- Sn2P (I41/amd), +0.75% biaxial strain in the (001) plane: DFT-PBEsol DOS within ~0.2 eV of E_F 0.386 states/eV per atom, E_strained − E_unstrained 0.779 meV per atom, average in-plane stress (σ_xx + σ_yy)/2 (tensile > 0) 0.954 GPa
- TiPtSi2 (Pmmm), -3.6% uniaxial strain along [010], other dimensions held: PET-OMat-S (machine-learned potential) E_strained − E_unstrained 12.38 meV per atom, longitudinal stress in uniaxial tension (+) or compression (−) -7.837 GPa
- NbTa2O6 (P-3m1): CHGNet 0.3.0 (machine-learned potential) frequency of the lowest Γ-point optical mode (negative values denote imaginary frequencies) 86.38 cm-1
- ordered Sn0.5Si0.5O2 (Cmmm), -1% uniaxial strain along [100]: rigid-ion Morse (force field) atomic volume 10.0 Å³/atom
- clausthalite (lead(II) selenide): PET-OMat-S (machine-learned potential) (remark: doubtful: it includes the strain energy of another functional's geometry) formation enthalpy -0.57 eV/atom; vs measured: formation enthalpy = -102.9 kJ/mol (298 K)
- HfGe (Fm-3m): DFT-PBEsol elastic constant C44 23.35 GPa, Poisson's ratio from the Hill-averaged bulk and shear moduli 0.322, longitudinal sound speed in the polycrystalline material 4.251 km/s, polycrystalline transverse sound velocity 2.178 km/s, Θ_D (elastic) 270.0 K
- BeZnSeTe (P3m1): PET-OMat-S (machine-learned potential) (remark: without LO-TO splitting) highest-frequency Γ mode without LO–TO splitting 495 cm-1
- BaIn2Al2 (Imm2), +2.4% biaxial strain in the (001) plane: PET-OMat-S (machine-learned potential) atomic volume 27.9 Å³/atom
- PtCuGa (F-43m): PET-OMat-S (machine-learned potential) frequency of the lowest Γ-point optical mode (negative values denote imaginary frequencies) 109.2 cm-1
- C14 Laves phase NbFe2 (P63/mmc), +1.5% shear strain between [0001] and [1-100]: PET-OMat-S (machine-learned potential) E_strained − E_unstrained 0.563 meV per atom, tangential stress 0.910 GPa
- Mo6Cr6Fe (R-3m): DFT-PBE atomic volume 13.5 Å³/atom
- AlBN2 (Amm2): HSE06@PBE calculated direct gap E_g,dir 4.464 eV
- BaNbO3 (P63/mmc), on the lattice of BaRuO3: DFT-PBEsol DOS within ~0.4 eV of E_F 0.244 states/eV per atom
- tungstic oxide (WO3) (P-421m): PET-OMat-S (machine-learned potential) atomic volume 14.3 Å³/atom; vs measured: WO3 (P21/c): volume = 13.22 Å³/atom (diffraction)
- HfGeSi2O8 (Imm2), -2% biaxial strain in the (001) plane: DFT-PBEsol a 6.043 Å, unit-cell parameter b 6.267 Å, c-axis length 5.881 Å, density ρ 6.490 g/cc, ⟨d_NN⟩ 1.806 Å, shortest center-to-vertex distance in the Si coordination polyhedron 1.750 Å
- 2H-SiC (P63mc), -0.5% biaxial strain in the (0001) plane: DFT-PBE lattice strain perpendicular to the (0001) planes 0.092 %
- GeSi2O6 (C2), -0.8% uniaxial strain along [001]: DFT (LDA) atomic volume 12.1 Å³/atom
- In3AlAs3Sb (Pmm2): DFT-PBEsol formation enthalpy -0.19 eV/atom
- MgO (Fm-3m): TPSS atomic volume 9.5 Å³/atom; vs measured: volume = 9.35 Å³/atom (300 K, diffraction)
- ordered ZnS0.5Se0.5 (P3m1): PBE+D3 directionally averaged hole effective mass (harmonic mean) 0.345 mₑ
- wurtzite beryllia, +3.38% shear strain between [0001] and [11-20]: DFT-PBEsol E_strained − E_unstrained 3.360 meV per atom, tangential stress 4.619 GPa
- ordered Si0.5Ge0.25Sn0.25 (Pmm2): DFT (LDA) (remark: without LO-TO splitting) highest-frequency Γ mode without LO–TO splitting 453 cm-1
- ordered AlAs0.75Sb0.25 (R3m), +1% biaxial strain in the (0001) plane: PET-OMAD-S (machine-learned potential) (remark: without LO-TO splitting) highest-frequency Γ mode without LO–TO splitting 358 cm-1
- InGa5Sc2N8 (P-42m), +1% uniaxial strain along [001]: DFT-PBEsol calculated direct gap E_g,dir 2.008 eV